Computed values

- Ta₂O₃Cl₃ (space group P4/mmm): hybrid DFT (HSE06) volume 30 Å³/atom
- Li2CuH3 (space group Immm): DFT (r2SCAN) volume 8 Å³/atom
- LiSiAsTe (space group Pca2₁): DFT (r2SCAN) volume 25 Å³/atom
- NbMoO4 (space group P212121): r2SCAN+U volume 13 Å³/atom
- Sr₂Tl (space group P6̄2m): DFT (r2SCAN) volume 40 Å³/atom
- HgSi₂O₅ (space group P2₁/c): r2SCAN0 volume 16 Å³/atom
- BaPt₂Be₂ (space group I4/mmm): DFT (r2SCAN) volume 19 Å³/atom
- LiPrTe (space group I4/mmm): r2SCAN+rVV10 volume 26 Å³/atom
- Tb₂Fe₁₇C (space group C2/m): DFT (r2SCAN) volume 13 Å³/atom
- CrB2 (space group P63/mmc): DFT (r2SCAN) volume 8 Å³/atom; vs lab value: CrB2 (P6/mmm): volume = 7.82 Å³/atom (diffraction)
- CaNb2CN2 (space group R-3m): DFT (r2SCAN) volume 12 Å³/atom
- CsGaSBr₂ (space group C2/m): hybrid DFT (HSE06) volume 40 Å³/atom